{"formula": "ZnBa₂O₃", "sg": "#71", "xc": "HSE06", "lowest optical-branch frequency at the BZ center (negative for an imaginary mode) [cm⁻¹]": -100.1}
{"formula": "Ge₅C₃", "sg": "#8", "case": "+1% biaxial strain in the (001) plane", "xc": "HSE06", "volume [A^3/atom]": 14.4}
{"formula": "V₂B₃", "sg": "#63", "case": "+3% uniaxial strain along [100], other dimensions held", "xc": "r2SCAN", "remark": "without LO-TO splitting", "highest-frequency Γ mode without LO–TO splitting [cm⁻¹]": 922}
{"formula": "NbTi₂B₂", "sg": "#127", "xc": "r2SCAN", "ρph(300 K) in the ab plane [micro-ohm cm]": 38.07, "c-axis ρe-ph at room temperature [micro-ohm cm]": 18.19, "electron-phonon coupling constant λ": 0.625, "electron MFP at room temperature [nm]": 3.528}
{"formula": "barium indium oxide (Ba₂In₂O₅)", "sg": "#14", "xc": "HSE06", "ΔHf [eV per atom]": -1.98}
{"formula": "Pb2BiInS5", "sg": "Cmc21", "case": "on the lattice of Ba2BiInS5", "xc": "HSE06", "lowest optical-branch frequency at the BZ center (negative for an imaginary mode) [cm⁻¹]": -40.29}
{"formula": "TiCu", "sg": "Pmma", "xc": "r2SCAN", "remark": "doubtful: it relaxed to a cell whose proportions differ from the given one's by over 8%", "ΔHf [eV per atom]": -0.10, "measured": "TiCu (P4/nmm): formation enthalpy = -22.2 kJ/mol (powder, calorimetry)"}
{"formula": "Cd₂SeTe", "sg": "#156", "xc": "r2SCAN+rVV10+SOC", "theoretical electronic band gap [eV]": 0.39}